Formula; Symmetry; Case; Method; Computed smallest direct gap [eV]; experiment
NaAsS₂; C2/c, #15; (001) surface plane, 11.0 Å thin film; vdW-DF2; 1.254; bulk NaAsS2 (P21/c): band gap 2.23 eV
ScCuOS; P4/nmm, #129; (101) surface plane, 6.6 Å thin film; HISS; 3.324; -
SrSeO3; Pnma; (100) surface, 12.5 Å film; r2SCAN+D3(BJ)-ATM; 4.340; -
CsRbOsO₄; I-4, #82; (100) surface plane, 13.2 Å thin film; HSEsol+SOC; 2.353; -
PtSbAs; P213; (001) surface, 12.4 Å film; N12-SX; 0.360; -
CsPO₂H₂; Pnma, #62; -; sX-LDA; 6.252; -
VFe₄AlSi₂; R-3m, #166; -; WC; 0.343; -
AlVO4; C2/m; -; BEEF-vdW; 2.371; -
YWN3; C2/m; -; r2SCAN; 1.049; -
RbSbO₂; C2/c, #15; (001) surface plane, 9.3 Å thin film; PBEsol; 2.175; -
Be₃N₂ (triberyllium dinitride); P6₃/mmc, #194; (10-10) surface plane, 4.9 Å thin film; N12-SX; 4.093; Be3N2 (Ia-3): band gap 3.8 eV (film, ellipsometry)
GeSi₅; P2/c, #13; (001) surface plane, film thickness: 12.3 Å, termination: H; HSE06; 1.762; -
ordered CuIn₀.₅Al₀.₅Se₂; I-42m, #121; (100) surface plane, 14.2 Å thin film; HSE06; 1.335; -
Cu₂SnS₂Se; Cmc2₁, #36; -; N12-SX; 0.604; -
CdS (cadmium monosulfide); Pmmn, #59; (010) surface plane, 6.4 Å thin film; HSEsol+SOC; 2.604; bulk CdS (P63mc): band gap 2.5 eV
NbVO₅; P4/nmm, #129; -; HSEsol; 3.057; -